AgBiPCl [Pmn21] / DFT (PBEsol) / polycrystalline shear modulus in the Voigt-Reuss-Hill approximation: 18.45 GPa / Hill Young's modulus EH: 48.44 GPa / νH: 0.313 / longitudinal wave speed cL in a polycrystal: 3.143 km s⁻¹ / speed of sound (shear waves, polycrystal): 1.640 km s⁻¹
Ba₂SrHf₃O₉ [No. 123] / MACE-MPA-0 (machine-learned potential) / polycrystalline shear modulus in the Voigt-Reuss-Hill approximation: 97.21 GPa / Hill Young's modulus EH: 242.7 GPa / elastic stiffness c11: 311.4 GPa / elastic stiffness c12: 87.05 GPa / elastic stiffness c13: 85.21 GPa / elastic stiffness c33: 310.0 GPa
Ge₅C₃ [No. 215] / DFT (PBE) / polycrystalline shear modulus in the Voigt-Reuss-Hill approximation: 94.00 GPa / Hill Young's modulus EH: 225.3 GPa / elastic stiffness c11: 219.8 GPa / elastic stiffness c12: 76.80 GPa / elastic stiffness c44: 112.9 GPa / νH: 0.198
Mg₂CdZn₅Te₈ [No. 160] / PET-OMat-S (machine-learned potential) / polycrystalline shear modulus in the Voigt-Reuss-Hill approximation: 16.96 GPa / Hill Young's modulus EH: 44.43 GPa / elastic stiffness c11: 63.70 GPa / elastic stiffness c12: 29.31 GPa / elastic stiffness c13: 22.56 GPa / elastic stiffness c33: 74.89 GPa
LiAgPtSn [No. 216] / MACE-MPA-0 (machine-learned potential) / polycrystalline shear modulus in the Voigt-Reuss-Hill approximation: 17.74 GPa / Hill Young's modulus EH: 49.89 GPa / elastic stiffness c11: 92.79 GPa / elastic stiffness c12: 86.82 GPa / elastic stiffness c44: 45.81 GPa / νH: 0.406
AlSc₂N₃ [No. 164] / MACE-MPA-0 (machine-learned potential) / polycrystalline shear modulus in the Voigt-Reuss-Hill approximation: 142.6 GPa / Hill Young's modulus EH: 350.1 GPa / elastic stiffness c11: 421.9 GPa / elastic stiffness c12: 131.4 GPa / elastic stiffness c13: 86.75 GPa / elastic stiffness c33: 471.2 GPa
cubic perovskite lead metagermanate / MACE-MPA-0 (machine-learned potential) / polycrystalline shear modulus in the Voigt-Reuss-Hill approximation: 87.47 GPa / Hill Young's modulus EH: 224.4 GPa / elastic stiffness c11: 240.5 GPa / elastic stiffness c12: 137.9 GPa / elastic stiffness c44: 125.1 GPa / νH: 0.283
PbSrHf2O6 [Pmm2] / DFT (PBE) / polycrystalline shear modulus in the Voigt-Reuss-Hill approximation: 60.04 GPa / Hill Young's modulus EH: 157.1 GPa / νH: 0.308 / longitudinal wave speed cL in a polycrystal: 5.034 km s⁻¹ / speed of sound (shear waves, polycrystal): 2.651 km s⁻¹
Ba2AlTaO6 [Fm-3m] / SevenNet-0 (machine-learned potential) / polycrystalline shear modulus in the Voigt-Reuss-Hill approximation: 80.94 GPa / Hill Young's modulus EH: 206.9 GPa / νH: 0.278 / longitudinal wave speed cL in a polycrystal: 5.989 km s⁻¹ / speed of sound (shear waves, polycrystal): 3.321 km s⁻¹ / Debye temperature (elastic): 467.3 K
elemental silicon (Si) [No. 206] / SCC-DFTB (tight binding) / polycrystalline shear modulus in the Voigt-Reuss-Hill approximation: 59.26 GPa / Hill Young's modulus EH: 148.6 GPa / E − E(Cmcm): 73.67 meV per atom / νH: 0.254 / empirically estimated Vickers hardness: 8.948 GPa / longitudinal wave speed cL in a polycrystal: 8.446 km s⁻¹ [experimental value: Si (Fd-3m): longitudinal speed of sound 8.43 km/s (approximate); Si (cubic, Fd-3m): Knoop hardness 1150 kgf/mm² (298 K); Si (diamond cubic, Fd-3m): shear modulus 63.7 GPa (300 K, square root of c44(c11-c12)/2 from single-crystal constants), Poisson's ratio 0.28 (300 K, (100) orientation); Si (diamond, Fd-3m): Young's modulus 160 GPa]
In2AlP3 [P3m1] / PET-OMat-S (machine-learned potential) / polycrystalline shear modulus in the Voigt-Reuss-Hill approximation: 35.41 GPa / Hill Young's modulus EH: 90.02 GPa / elastic stiffness c11: 118.2 GPa / elastic stiffness c12: 42.23 GPa / elastic stiffness c13: 34.52 GPa / elastic stiffness c33: 130.9 GPa
parascandolaite (potassium trifluoromagnesate) / DFT (PBEsol) / polycrystalline shear modulus in the Voigt-Reuss-Hill approximation: 47.02 GPa / Hill Young's modulus EH: 116.2 GPa / elastic stiffness c11: 140.5 GPa / elastic stiffness c12: 39.60 GPa / elastic stiffness c44: 44.85 GPa [experimental value: shear modulus 47 GPa (cubic perovskite), C11 138 GPa, C12 44.1 GPa (298 K, ultrasonic pulse superposition), C44 49.83 GPa]
CsCl-type CsBr [Pm-3m] / DFT (PBE) / polycrystalline shear modulus in the Voigt-Reuss-Hill approximation: 6.57 GPa / Hill Young's modulus EH: 16.73 GPa / elastic stiffness c11: 26.78 GPa / elastic stiffness c12: 5.00 GPa / elastic stiffness c44: 4.63 GPa [experimental value: shear modulus 8.81 GPa (CsCl structure, 300 K, Hill average of single-crystal constants, ultrasonic pulse), Young's modulus 22 GPa, C11 30.7 GPa, C12 8.27 GPa (CsCl type, single crystal, 286 K), C44 9.99 GPa (single crystal, 4.2 K)]
Mo3CrS4Se4 [P3m1] / rVV10 (remark: doubtful) / polycrystalline shear modulus in the Voigt-Reuss-Hill approximation: 32.18 GPa / Hill Young's modulus EH: 80.30 GPa / elastic stiffness c11: 179.4 GPa / elastic stiffness c12: 46.72 GPa / elastic stiffness c13: 14.66 GPa / elastic stiffness c33: 55.02 GPa
CoFe₇B₄ [No. 35] / PET-OMat-S (machine-learned potential) / polycrystalline shear modulus in the Voigt-Reuss-Hill approximation: 125.3 GPa / Hill Young's modulus EH: 319.2 GPa / νH: 0.274 / longitudinal wave speed cL in a polycrystal: 7.279 km s⁻¹ / speed of sound (shear waves, polycrystal): 4.063 km s⁻¹ / Debye temperature (elastic): 647.7 K
As₂FeAlO₆ [No. 12] / MACE-MPA-0 (machine-learned potential) / polycrystalline shear modulus in the Voigt-Reuss-Hill approximation: 58.57 GPa / Hill Young's modulus EH: 149.7 GPa
Cs₂AgInBr₃Cl₃ [No. 65] / PET-OMAD-S (machine-learned potential) / polycrystalline shear modulus in the Voigt-Reuss-Hill approximation: 10.47 GPa / Hill Young's modulus EH: 27.24 GPa / ω_max(Γ) of the simulation cell: 296.5 cm^-1 / E − E(Fmm2 ordering): 41.82 meV per atom / νH: 0.300 / longitudinal wave speed cL in a polycrystal: 2.858 km s⁻¹
FeAg [No. 123], in the FePt lattice / MACE-MPA-0 (machine-learned potential) / polycrystalline shear modulus in the Voigt-Reuss-Hill approximation: 64.50 GPa / Hill Young's modulus EH: 173.8 GPa / elastic stiffness c11: 278.8 GPa / elastic stiffness c12: 111.5 GPa / elastic stiffness c13: 174.1 GPa / elastic stiffness c33: 226.6 GPa
Al₃PAs₂ [No. 8] / PET-OMat-S (machine-learned potential) / polycrystalline shear modulus in the Voigt-Reuss-Hill approximation: 41.41 GPa / Hill Young's modulus EH: 104.1 GPa / ω_max(Γ) of the simulation cell: 404.1 cm^-1 / E − E(Imm2 ordering): 2.129 meV per atom / νH: 0.258 / empirically estimated Vickers hardness: 6.253 GPa
CrNbC [No. 10] / PET-OMat-S (machine-learned potential) / polycrystalline shear modulus in the Voigt-Reuss-Hill approximation: 107.0 GPa / Hill Young's modulus EH: 276.9 GPa
CuTaO₃ [No. 167] / SevenNet-l3i5+D3(BJ) (machine-learned potential) / polycrystalline shear modulus in the Voigt-Reuss-Hill approximation: 53.32 GPa / Hill Young's modulus EH: 148.0 GPa / ω_max(Γ) of the simulation cell: 806.0 cm^-1 / νH: 0.388 / longitudinal wave speed cL in a polycrystal: 5.769 km s⁻¹ / speed of sound (shear waves, polycrystal): 2.468 km s⁻¹
TaNbN2 [Imm2] / SevenNet-l3i5+D3(BJ) (machine-learned potential) / polycrystalline shear modulus in the Voigt-Reuss-Hill approximation: 160.8 GPa / Hill Young's modulus EH: 407.9 GPa / νH: 0.268 / longitudinal wave speed cL in a polycrystal: 6.589 km s⁻¹ / speed of sound (shear waves, polycrystal): 3.709 km s⁻¹ / Debye temperature (elastic): 557.2 K
In₂GaAlO₆ [No. 187] / DFT (PBE) / polycrystalline shear modulus in the Voigt-Reuss-Hill approximation: 79.62 GPa / Hill Young's modulus EH: 207.4 GPa / elastic stiffness c11: 269.3 GPa / elastic stiffness c12: 136.8 GPa / elastic stiffness c13: 122.8 GPa
Al₂NP [No. 156] / DFT (PBE) / polycrystalline shear modulus in the Voigt-Reuss-Hill approximation: 56.12 GPa / Hill Young's modulus EH: 144.1 GPa / elastic stiffness c11: 177.9 GPa / elastic stiffness c12: 77.36 GPa / elastic stiffness c13: 62.47 GPa / elastic stiffness c33: 245.8 GPa
ordered Ge₀.₅Sn₂.₅N₄ [No. 6] / DFT (PBE) / polycrystalline shear modulus in the Voigt-Reuss-Hill approximation: 34.19 GPa / Hill Young's modulus EH: 90.21 GPa / νH: 0.319 / empirically estimated Vickers hardness: 5.162 GPa / longitudinal wave speed cL in a polycrystal: 4.759 km s⁻¹ / speed of sound (shear waves, polycrystal): 2.452 km s⁻¹
In7AlN8 [Cm] / GFN1-xTB (tight binding) / polycrystalline shear modulus in the Voigt-Reuss-Hill approximation: 30.55 GPa / Hill Young's modulus EH: 81.17 GPa / νH: 0.329 / empirically estimated Vickers hardness: 4.613 GPa / longitudinal wave speed cL in a polycrystal: 4.522 km s⁻¹ / speed of sound (shear waves, polycrystal): 2.285 km s⁻¹
CoPdGe [No. 189] / SevenNet-l3i5 (machine-learned potential) / polycrystalline shear modulus in the Voigt-Reuss-Hill approximation: 36.81 GPa / Hill Young's modulus EH: 102.8 GPa / elastic stiffness c11: 205.3 GPa / elastic stiffness c12: 134.6 GPa / elastic stiffness c13: 153.1 GPa / elastic stiffness c33: 197.6 GPa
ordered Sc₀.₈₇₅Ga₀.₁₂₅N [No. 12] / PET-OMat-S (machine-learned potential) / polycrystalline shear modulus in the Voigt-Reuss-Hill approximation: 133.4 GPa / Hill Young's modulus EH: 325.6 GPa
Ba₃Y₂O₆ [No. 139] / MACE-MPA-0 (machine-learned potential) / polycrystalline shear modulus in the Voigt-Reuss-Hill approximation: 25.29 GPa / Hill Young's modulus EH: 68.77 GPa / elastic stiffness c11: 107.5 GPa / elastic stiffness c12: 93.96 GPa / elastic stiffness c13: 51.29 GPa / elastic stiffness c33: 128.2 GPa
Ag₅PdSn₂ [No. 25] / MACE-MPA-0 (machine-learned potential) / polycrystalline shear modulus in the Voigt-Reuss-Hill approximation: 19.59 GPa / Hill Young's modulus EH: 53.87 GPa / νH: 0.375 / longitudinal wave speed cL in a polycrystal: 3.177 km s⁻¹ / speed of sound (shear waves, polycrystal): 1.421 km s⁻¹ / Debye temperature (elastic): 179.2 K
HgCd₂S₂Se [No. 156] / DFT (LDA) / polycrystalline shear modulus in the Voigt-Reuss-Hill approximation: 14.06 GPa / Hill Young's modulus EH: 39.36 GPa / elastic stiffness c11: 90.34 GPa / elastic stiffness c12: 54.81 GPa / elastic stiffness c13: 50.50 GPa / elastic stiffness c33: 97.06 GPa
GeSi2C3 [P63mc] / DFT (PBEsol) / polycrystalline shear modulus in the Voigt-Reuss-Hill approximation: 174.0 GPa / Hill Young's modulus EH: 408.9 GPa / elastic stiffness c11: 464.0 GPa / elastic stiffness c12: 108.2 GPa / elastic stiffness c13: 55.48 GPa